Simulation summary

When AlZn2Zr2 (space group Cmmm) is calculated with r²SCAN, the V/N is 18 Å3/atom. We ran HSE06 on Bi2(SO4)3 (bismuth sulfate) (space group C2/c) and found that its V/N is 15 Å3/atom. When In5Rh6Ta (space group Cmmm) is calculated with LDA, the V/N is 16 Å3/atom. When MnTi (space group Pm-3m) is calculated with r²SCAN, the V/N is 14 Å3/atom. When MoAl4 (space group Cmmm) is calculated with r²SCAN, the V/N is 18 Å3/atom. When Sc3YO6 (space group Ia-3) is calculated with r2SCAN+rVV10, the V/N is 13 Å3/atom. When Cr4AlSe8 (space group F-43m) is calculated with r²SCAN, the V/N is 22 Å3/atom. We ran r2SCAN+rVV10 on Ti3Mo13 (space group C2/m) and found that its V/N is 15 Å3/atom. When stannite Cu2CdGeSe4 (space group I-42m) is calculated with HSE06, the V/N is 23 Å3/atom. We ran r²SCAN on InPtY (space group P-62m) and found that its V/N is 22 Å3/atom. We ran r2SCAN+U on V4MgO10 (space group P-1) and found that its V/N is 13 Å3/atom. We ran r2SCANh on AlCuSeS (space group I212121) and found that its V/N is 20 Å3/atom. We ran HSE06+D3 on LaHBr2 (space group P63/mmc) and found that its V/N is 24 Å3/atom. We ran r²SCAN on CuRhCa (space group Imma) and found that its V/N is 17 Å3/atom. We ran r²SCAN on LuFe2Al10 (space group Cmcm) and found that its V/N is 15 Å3/atom. We ran rev-vdW-DF2 on Sc2InN (space group P63/mmc) and found that its V/N is 17 Å3/atom. When MoHfGe (space group Pnma) is calculated with r²SCAN, the V/N is 17 Å3/atom. We ran r²SCAN on MoMnN2 (space group P63/mmc) and found that its V/N is 10 Å3/atom. When Mn3P (space group I-4) is calculated with r²SCAN, the V/N is 13 Å3/atom. Experiment gives it a volume of 12.13 Å³/atom (diffraction). We ran r2SCANh on Ba3MgSb2O9 (space group P63/mmc) and found that its V/N is 14 Å3/atom. In the lab, it shows a volume of 14.21 Å³/atom (diffraction). When CuLuO3 (space group Pnma) is calculated with r2SCAN+U, the V/N is 11 Å3/atom. When Bi2Si3O9 (space group P63/m) is calculated with r2SCANh, the V/N is 14 Å3/atom. We ran r2SCAN+U+rVV10 on MnBr4 (space group C2/c) and found that its V/N is 27 Å3/atom. When PbGeB2O6 (space group R-3) is calculated with r²SCAN, the V/N is 11 Å3/atom.